Formula  Symmetry  System  measured  Functional  Remark  Result
zinc-blende ZnS  -  biaxially strained by +2% in the (001) plane  unstrained ZnS (zincblende, F-43m): band gap 3.68 eV (300 K)  HSE06@PBE  -  calculated E_g (direct) 3.217 eV
YSc4GaN6  Cmmm  +1.6% biaxial strain in the (010) plane  -  PBEsol  -  average volume per atom 12 Å³/atom
rhombohedral Th2Fe17  R-3m  -  saturation moment per atom 1.6 μB (powder, 5 K, SQUID magnetometry up to 5.5 T)  PBEsol  -  magnetic moment 1.5 Bohr magnetons per atom
monoclinic Ni3Zn3CrO8  C2/m  -  -  PBE+U  -  average volume per atom 10 Å³/atom
rhombohedral Li2Mn3GaO8  R-3m  12 GPa  -  PBEsol  -  average volume per atom 9 Å³/atom
W2Mo2Se3STe4  -  sheet  -  PBEsol  doubtful  electron affinity (EA) 4.3 eV
AlCl3  -  sheet, ε_biax = -1% in plane  -  r2SCAN  -  electron affinity (EA) 1.9 eV
Sc2BiFeO6  R3  -  -  LDA  -  largest local spin magnetic moment μ_spin 4.069 Bohr magnetons
monoclinic GeSiN2O  Cm  -1.5% uniaxial deformation along [100]  -  PBE  doubtful  hole conductivity effective mass (directional harmonic mean) 3.073 m₀
hexagonal In2GaAlS6  P-6m2  2 GPa  -  HSE06@PBE  -  calculated E_g (direct) 1.479 eV
orthorhombic Cd3Zn3C2Se2  Cmm2  -  -  PET-MAD-S 1.6 (machine-learned potential)  -  formation enthalpy 0.2 eV/atom
MoReS2Se2  Cm  +0.8% biaxial strain in the (100) plane  -  LAK  -  density of states N(E) averaged over approximately E_F ± 0.2 eV 0.413 states/eV per atom
fcc Ni  -  -  bulk modulus 183 GPa (fcc, polycrystal)  RPBE  -  bulk elastic modulus 182 GPa
orthorhombic MoReS2Te2  Imm2  biaxially strained by -1.5% in the (001) plane  -  PBE  -  calculated band-gap energy 0.0 eV
rutile TiO2  -  biaxially strained by -1.5% in the (001) plane  unstrained TiO2 (anatase, I41/amd): electron mass 1 m_e (single crystal)  GFN1-xTB (tight binding)  -  electron band mass 1.10 m₀
orthorhombic WP2  -  biaxially strained by +0.5% in the (100) plane  unstrained WP2 (Cmc21): volume 14.64 Å³/atom (diffraction)  CHGNet 0.3.0 (machine-learned potential)  -  average volume per atom 15 Å³/atom
alpha-Si3N4  P31c  -2.4% biaxial strain in the (0001) plane, other dimensions held  -  GFN1-xTB (tight binding)  -  E_strain 18.57 meV per atom; average in-plane stress (tensile positive) -11.27 GPa
PI3  P63  -  -  GW (G₀W₀@PBE)  -  calculated E_g (direct) 3.255 eV
cubic AlN  F-43m  biaxially strained by +1% in the (111) plane  -  GLLB-SC  -  hole conductivity effective mass (directional harmonic mean) 0.720 m₀
rhombohedral Ga5Al2P2As5  R3m  -  -  GFN1-xTB (tight binding)  -  average volume per atom 23 Å³/atom
ScVC2  R-3m  -  -  PBE  -  softest optical mode frequency at q = 0 (negative if unstable) 193.2 1/cm
orthorhombic Ga2B2N3As  Pmm2  8 GPa  -  rev-vdW-DF2  -  hole conductivity effective mass (directional harmonic mean) 1.090 m₀
hexagonal Ni6As2P  P-6  biaxially strained by +1.5% in the (0001) plane  -  PBEsol  -  average volume per atom 12 Å³/atom
Zn4S3Se  P3m1  -  -  Stillinger-Weber (force field)  -  average volume per atom 21 Å³/atom